According to B3LYP, S_O in Ca3SiO in Imma (25% S) has a theoretical widest gap near the Fermi level of 1.695 eV and a theoretical gap between filled and empty levels of 1.695 eV. In the lab, undoped Ca3SiO (Imma) shows a band gap of 0.87 eV (powder, diffuse reflectance). According to DFT-HSE06, neutral Ti_Co (4-fold site) in TiCo2O4 in Imma (28-atom cell) (remark: not the ground state) has a theoretical widest gap near the Fermi level of 1.058 eV, a net spin moment of the cell of 19 μB and a largest spin moment on one atom of 2.670 μB. According to DFT-HSE06, B5N3PAs in Imm2 has a theoretical widest gap near the Fermi level of 1.171 eV and a theoretical gap between filled and empty levels of 1.171 eV. At the DFT-HSE06 level, In_Ga (site 1 of 5) in Al2Ga5N7 in R3m (20% In) shows a theoretical widest gap near the Fermi level of 2.215 eV and a theoretical gap between filled and empty levels of 2.215 eV. According to HSE06+D3(BJ), neutral V_Ga (site 2 of 6) in Ga6Te3Se2S in Cm (36-atom cell) has a theoretical widest gap near the Fermi level of 1.010 eV and a theoretical gap between filled and empty levels of 0.000 eV. According to HSE12s, Bi_Te (6-fold site) in K2Te3 in Pnma (1 in 24) has a theoretical widest gap near the Fermi level of 0.805 eV, a theoretical gap between filled and empty levels of 0.805 eV, a net spin moment of the cell of 1 μB and a largest spin moment on one atom of 0.343 μB. According to DFT-r2SCAN, Pd_Si in chalcopyrite CdSiAs2 (1 in 8) has a theoretical widest gap near the Fermi level of 0.435 eV and a theoretical gap between filled and empty levels of 0.000 eV. Experiment gives undoped CdSiAs2 (chalcopyrite, I-42d) a band gap of 1.55 eV. According to HSE06+D3(BJ), As_S (site 1 of 4) in hexagonal In2ZnS4 in P-3m1 (1 in 24) (remark: doubtful: the cells may differ in a second way, such as a distortion that only some of them made, so their differences needn't come from the stated change) has a theoretical widest gap near the Fermi level of 0.478 eV, a net spin moment of the cell of 1 μB and a largest spin moment on one atom of 0.197 μB. When undoped In2ZnS4 (P63mc) is measured, the band gap is 2.46 eV (powder, diffuse reflectance). At the BLYP level, neutral V_Al (site 2 of 5) in Al5InSc2N8 in Pm (32-atom cell) shows a theoretical widest gap near the Fermi level of 1.486 eV and a theoretical gap between filled and empty levels of 0.342 eV. According to SCAN, Mg2SiO4 in I41/amd has a theoretical widest gap near the Fermi level of 5.930 eV and a theoretical gap between filled and empty levels of 5.930 eV. Experimentally, Mg2SiO4 (forsterite, Pnma) has an optical gap of 7.5 eV (single crystal, onset of absorption, possibly excitonic, band gap may be higher, optical transmission). At the mBEEF level, Lu_Sc in ScO2 in C2/m (1 in 8) shows a theoretical widest gap near the Fermi level of 4.153 eV and a theoretical gap between filled and empty levels of 4.153 eV. At the DFT-HSE06 level, K3Ag3Sb2 in R-3m shows a theoretical widest gap near the Fermi level of 1.744 eV and a theoretical gap between filled and empty levels of 1.744 eV. According to DFT-HSE06, neutral V_Na (site 2 of 2) in InNa3Cl6 in P-31c (40-atom cell) has a theoretical widest gap near the Fermi level of 5.139 eV, a theoretical gap between filled and empty levels of 0.000 eV, a net spin moment of the cell of 1 μB and a largest spin moment on one atom of 0.078 μB. At the r²SCAN+rVV10 level, Zn_Au in AuKRbAs in Ama2 (1 in 8) shows a theoretical widest gap near the Fermi level of 1.097 eV and a theoretical gap between filled and empty levels of 0.000 eV. According to evGW@r²SCAN, ScYN2 in C2/m has a theoretical widest gap near the Fermi level of 0.682 eV and a theoretical gap between filled and empty levels of 0.682 eV. According to DFT-HSE06, Co_Au in AuYCaSeTe2 in Cmcm (1 in 6) has a theoretical widest gap near the Fermi level of 1.222 eV, a theoretical gap between filled and empty levels of 1.222 eV, a net spin moment of the cell of 2 μB and a largest spin moment on one atom of 1.923 μB. At the RS-DDH level, Ti substituting for Cu in MgCu2SiS4 in Pmn21 (1 in 8) shows a theoretical widest gap near the Fermi level of 1.372 eV, a theoretical gap between filled and empty levels of 0.827 eV, a net spin moment of the cell of 3 μB and a largest spin moment on one atom of 1.762 μB. When undoped MgCu2SiS4 (Pmn21) is measured, the band gap is 3.2 eV (powder, UV/Vis/NIR diffuse reflectance). At the DFT-HSE06 level, a neutral Te vacancy (next to 2 Hg and 2 Zn) in Hg3Zn3Se4Te2 in Cm (36-atom cell) shows a theoretical widest gap near the Fermi level of 1.529 eV and a theoretical gap between filled and empty levels of 1.529 eV. According to DFT-HSE06, Cd_Tl in HgTlAsS3 in Cmce (25% Cd) has a theoretical widest gap near the Fermi level of 0.268 eV and a theoretical gap between filled and empty levels of 0.000 eV. At the RS-DDH level, Ce_Th in ThCaBr6 in Pmma (25% Ce) shows a theoretical widest gap near the Fermi level of 1.820 eV and a theoretical gap between filled and empty levels of 1.820 eV. According to DFT-PBEsol, neutral V_Sn in SnGe2STe2 in P3m1 (24-atom cell) has a theoretical widest gap near the Fermi level of 0.417 eV and a theoretical gap between filled and empty levels of 0.000 eV. According to TM, Zn12Hg4SeS15 in Cm has a theoretical widest gap near the Fermi level of 1.241 eV and a theoretical gap between filled and empty levels of 1.241 eV. According to DD-PBE0, S_Te (site 1 of 2) in ordered PbSe0.625Te0.375 in C2/m (1 in 9) has a theoretical widest gap near the Fermi level of 0.709 eV and a theoretical gap between filled and empty levels of 0.709 eV. At the B3LYP level, Sr3SeF3 in R-3 shows a theoretical widest gap near the Fermi level of 2.293 eV and a theoretical gap between filled and empty levels of 1.734 eV. At the HSE12s level, neutral V_O (1-fold site) in Mo2FeKO8 in P-3m1 (36-atom cell) (remark: doubtful) shows a theoretical widest gap near the Fermi level of 3.385 eV. At the GW (G₀W₀@r²SCAN) level, neutral V_Cs in Cs2N3Br in P4/mbm (24-atom cell) (remark: doubtful: a single step from semilocal orbitals may not be sound here) shows a theoretical widest gap near the Fermi level of 4.501 eV and a theoretical gap between filled and empty levels of 1.123 eV. According to DFT-HSE06, neutral V_La in La2CaO4 in Fd-3m (28-atom cell) has a theoretical widest gap near the Fermi level of 2.722 eV, a theoretical gap between filled and empty levels of 0.360 eV, a net spin moment of the cell of 3 μB and a largest spin moment on one atom of 0.525 μB. At the DFT-HSE06 level, CuLa3GeS7 in P6_3 shows a theoretical widest gap near the Fermi level of 2.713 eV and a theoretical gap between filled and empty levels of 2.713 eV. In experiments on it, the band gap is 2.57 eV (hexagonal, approximate value). According to DFT-HSE06, Ti_Mn in MnRb2F5 in P4/mmm (1 in 4) (remark: doubtful) has a theoretical widest gap near the Fermi level of 2.038 eV. According to DFT-HSE06, a sheet of W5S7Se3 has a theoretical widest gap near the Fermi level of 2.338 eV and a theoretical gap between filled and empty levels of 2.338 eV. At the DFT-HSE06 level, V4O3F5 in Imm2 (remark: doubtful: the cells may be in different spin or electronic states, so their differences needn't come from the stated change) shows a theoretical widest gap near the Fermi level of 1.454 eV, a theoretical gap between filled and empty levels of 1.454 eV and a largest spin moment on one atom of 1.957 μB. At the DFT-HSE06 level, Mg substituting for Al (next to 4 P) in Ga3Al2P4Sb in Cm (1 in 6) shows a theoretical widest gap near the Fermi level of 1.162 eV and a theoretical gap between filled and empty levels of 0.000 eV.